Computed values

Calculations on ScGeBiTe4 in R3m, No. 160 with rev-vdW-DF2 yield an elastic stiffness constant C13 of 22.42 GPa, an elastic stiffness constant C33 of 54.23 GPa, an elastic stiffness constant C44 of 25.14 GPa and a VRH Poisson's ratio of 0.241.
As measured, bulk SrSi2 (P4332) has a band gap of 0.04 eV (polycrystal, electrical transport). Calculations on the (11-20) surface of SrSi2 in R-3m (3.9 Å film) with DFT (PBE) yield a calculated band gap of 0.00 eV.
Calculations on ordered W0.5Mo0.5Si2 in C2/m, No. 12 with PET-MAD-S 1.6 (machine-learned potential) yield a volume per atom of 13.3 Å³/atom.
Calculations on a (11-20) slab of InGaSbBi in R3m, No. 160 (film thickness 6.8 Å) with PBE+D3(BJ) (remark: doubtful) yield an electron work function of 4.36 eV.